DFT results

PET-MAD-S 1.6+D3(BJ) (machine-learned potential) predicts that ZnSnS<sub>3</sub> (zinc tin sulfide) [R-3] has a volume per atom of 21.2 Å³/atom.

PET-OMat-S (machine-learned potential) predicts that SrScAs (strontium scandium arsenide) [P4/nmm] has a volume per atom of 29.6 Å³/atom.

GGA-PBEsol predicts that the Hg-Ag-Pd compound Hg<sub>4</sub>Ag<sub>4</sub>Pd [I4/mmm] has a volume per atom of 18.3 Å³/atom.

MACE-MPA-0 (machine-learned potential) predicts that the Ba-La-Co compound BaLa<sub>2</sub>Co [P-3m1] has a volume per atom of 36.8 Å³/atom.

r²SCAN gives RuCu4Al2 [I4mm] a volume per atom of 12.9 Å³/atom.

MACE-MPA-0 (machine-learned potential) gives K<sub>2</sub>AgAuTe<sub>2</sub> (potassium silver gold telluride) [P-6m2] a volume per atom of 33.4 Å³/atom.

rev-vdW-DF2 predicts that WMo<sub>2</sub>SSe<sub>5</sub> [Cm] has a volume per atom of 20.1 Å³/atom.

optPBE-vdW predicts that SrPb2SnO [P4/mmm] has a volume per atom of 26.6 Å³/atom.

LDA predicts that 1T-PtS<sub>2</sub> (remark: doubtful: it relaxed to a cell whose proportions differ from the given one's by over 8%) has a volume per atom of 16.4 Å³/atom. Experimentally, it has a volume of 18.26 Å³/atom (diffraction).

BEEF-vdW predicts that Ti<sub>2</sub>CSn [C2/m] has a volume per atom of 15.3 Å³/atom.

WC predicts that CaSnS<sub>2</sub> (calcium tin sulfide) [P4/mmm] has a volume per atom of 23.1 Å³/atom.

PET-OMat-S (machine-learned potential) gives BaNd<sub>2</sub>CoO<sub>5</sub> (barium neodymium cobalt oxide) [Immm] a volume per atom of 15.3 Å³/atom. In experiments on BaNd2CoO5 (Immm), the volume is 14.87 Å³/atom (diffraction).